DFT results

- Mg1 N2 Sn1 in P3m1, P = 12 GPa: DFT-PBEsol V/N 12.9 Å³/atom
- Ti6NiZn in Pm-3: PET-OMat-S (machine-learned potential) V/N 15.6 Å³/atom
- FeGeSi in Ima2, spins ferromagnetic: DFT-r2SCAN net magnetization 0.41 μ_B/atom
- CaF2-type CoSi2, sheared by +1.5% between the [001] and [110] axes: DFT-PBE average nearest-neighbor distance 2.314 Å, min. Co–1NN distance 2.314 Å, maximum first-shell bond length around cobalt 2.327 Å
- La3 O6 Sc1 in R3: DFT-PBEsol (remark: doubtful) direction-averaged hole mass m_h (harmonic mean) 2.286 m₀
- ordered Ge0.375Si0.625 in Cm, uniaxial [100] strain of -1.5%: DFT-PBEsol a-axis lattice constant 12.74 Å, cell length b 3.912 Å, unit-cell parameter c 6.768 Å, mass density 3.581 g/cc, average nearest-neighbor distance 2.362 Å, min. Si–1NN distance 2.333 Å
- Cu1 Ni1 Ru2 in Cm: PET-OMat-S (machine-learned potential) (remark: without LO-TO splitting) highest-frequency Γ mode without LO–TO splitting 271 cm-1
- O1 Sn1, two-dimensional structure: DFT-HSE06 ionization energy 5.99 eV
- ordered Zr0.75Hf0.25O2 in P-4m2, +2.25% equibiaxial strain in (001): MACE-MPA-0 (machine-learned potential) strain-induced change in total energy 18.49 meV atom⁻¹, average in-plane normal stress (+ tensile, − compressive) 11.01 GPa
- ordered Sc0.75Al0.25N in P4/mmm: DFT-PBE lowest optical phonon frequency at Γ (imaginary shown as negative) 85.13 cm-1
- Bi1 O6 Ru1 Sr2 in Fm-3m: RPBE (remark: not the ground state) net magnetization 0.30 μ_B/atom
- AlGaB2As4 in P-42m: DFT-PBEsol CBM effective mass 0.37 m₀
- L10 FeNi in P4/mmm, -1% biaxial strain in the (001) plane: AM05 net magnetization 1.55 μ_B/atom [observed: unstrained Fe0.5Ni0.5 (alloy, Fm-3m): saturation moment per atom = 1.65 μB (magnetisation)]
- Bi2 O6 Ru1 Ti1 in R3: DFT-r2SCAN CBM effective mass 0.32 m₀
- Ag1 Al1 Cd2 in F-43m: SCAN DOS within ~0.2 eV of E_F 0.362 states/eV per atom
- Li3N in P6/mmm, +0.5% uniaxial strain along [0001]: DFT (LDA) calculated band-gap energy 1.12 eV [observed: unstrained Li3N (P6/mmm): band gap = 2.2 eV (300 K)]
- CoAg2Al in P3m1: DFT-PBEsol DOS within ~0.2 eV of E_F 0.649 states/eV per atom, Fermi velocity averaged over the Fermi surface 3.886 10⁵ m/s, spin polarization ratio near the Fermi energy -38.38 %
- ordered In0.5Ga0.25Al0.25N in P3m1: DFT-PBE direction-averaged hole mass m_h (harmonic mean) 0.299 m₀
- Ga1 In1 O3 in R-3, uniaxial [1-100] strain of -0.8%: DFT-PBE (remark: doubtful) direction-averaged hole mass m_h (harmonic mean) 1.693 m₀, σ_uniaxial (tensile > 0) -1.646 GPa
- FeCoB2 in Pmc21: PET-OMat-S (machine-learned potential) V/N 7.8 Å³/atom
- c-BN, uniaxial [111] strain of +1.5%: PBE+D4 (remark: without LO-TO splitting) highest-frequency Γ mode without LO–TO splitting 1045 cm-1 [observed: unstrained BN (zinc blende (cubic), F-43m): highest zone-centre phonon = 1056 cm⁻¹ (Raman scattering)]
- ordered W0.5Mo0.5Ge0.5Si1.5 in P4mm, +1.2% equibiaxial strain in (001): PET-MAD-S 1.6 (machine-learned potential) strain-induced change in total energy 5.267 meV atom⁻¹, average in-plane normal stress (+ tensile, − compressive) 5.055 GPa
- Fe1 Mn1 Ti1 V1 in P4mm, P = 5 GPa: DFT (LDA) Fermi velocity averaged over the Fermi surface 3.491 10⁵ m/s
- Au in I4/mmm: DFT-r2SCAN V/N 17.7 Å³/atom [observed: Au (Fm-3m): volume = 16.96 Å³/atom (diffraction)]